compound, space group, functional, remark, result, experiment
triclinic Ca3V10O25, #1, r²SCAN+U, the magnetic order is undecided, largest atomic moment 0.69 μB; magnetisation 0.15 T; lead of parallel spins over the best other order 0.0 meV per magnetic atom, -
hexagonal Fe6Ga2B, #189, r²SCAN, -, largest atomic moment 2.70 μB; magnetisation 1.68 T; size of the spin polarisation at Fermi level 71 %; lead of parallel spins over the best other order 42 meV per magnetic atom, -
μ-Ta7Fe6, -, r²SCAN, -, largest atomic moment 2.29 μB; magnetisation 0.00 T; size of the spin polarisation at Fermi level 0.00 %; lead of parallel spins over the best other order -43 meV per magnetic atom, -
monoclinic Cu3ZnNi4V16O48, #5, HSE06, the magnetic order is undecided, largest atomic moment 1.71 μB; magnetisation 0.13 T; lead of parallel spins over the best other order 0.0 meV per magnetic atom, -
orthorhombic LaYTi2O6, #26, r²SCAN+U, -, largest atomic moment 0.66 μB; magnetisation 0.00 T; lead of parallel spins over the best other order -3 meV per magnetic atom, -
NaMnGe2O6, C2/c, r²SCAN+U, -, largest atomic moment 3.36 μB; magnetisation 0.40 T; lead of parallel spins over the best other order 2 meV per magnetic atom, "ordered moment 1.92 μB (for Mn, 3 K, neutron powder diffraction)"
tetragonal MnInAlSe4, #82, HSEsol, -, largest atomic moment 4.38 μB; magnetisation 0.00 T; lead of parallel spins over the best other order -4 meV per magnetic atom, -
trigonal SrCrReO6, #149, r²SCAN, -, largest atomic moment 2.31 μB; magnetisation 0.00 T; lead of parallel spins over the best other order -1 meV per magnetic atom, -
tetragonal Fe6AlGe, #123, r²SCAN, -, largest atomic moment 2.70 μB; magnetisation 1.80 T; size of the spin polarisation at Fermi level 34 %; lead of parallel spins over the best other order 138 meV per magnetic atom, -
tetragonal FeGa2Se4, #111, r²SCAN, -, largest atomic moment 3.31 μB; magnetisation 0.00 T; lead of parallel spins over the best other order -24 meV per magnetic atom, -
triclinic Ni2HTeO6, #1, r²SCAN, -, largest atomic moment 1.57 μB; magnetisation 0.00 T; lead of parallel spins over the best other order -25 meV per magnetic atom, -
Mn3Co4Ge, R-3m, r²SCAN, -, largest atomic moment 3.12 μB; magnetisation 1.65 T; size of the spin polarisation at Fermi level 96 %; lead of parallel spins over the best other order 13 meV per magnetic atom, -
triclinic Ga7RhTi8F48, #2, r²SCAN+U, the magnetic order is undecided, largest atomic moment 0.73 μB; magnetisation 0.12 T; lead of parallel spins over the best other order 0.0 meV per magnetic atom, -
monoclinic VXe15N16H16O48F32, #8, r²SCAN, the magnetic order is undecided, largest atomic moment 0.40 μB; magnetisation 0.02 T, -
rhombohedral chromium germanium tritelluride (CrGeTe3), #148, rev-vdW-DF2, -, largest atomic moment 3.02 μB; magnetisation 0.25 T; lead of parallel spins over the best other order 5 meV per magnetic atom, "ordered moment 3 μB (layered van der Waals crystal, ferromagnetic, single crystal, for Cr, 10 K, magnetization), saturation moment per atom 0.6 μB (layered van der Waals honeycomb, single crystal, 2 K, isothermal magnetization)"
Ba2Ti5O9, Pmm2, r²SCAN+U, -, largest atomic moment 0.68 μB; magnetisation 0.00 T; lead of parallel spins over the best other order -50 meV per magnetic atom, -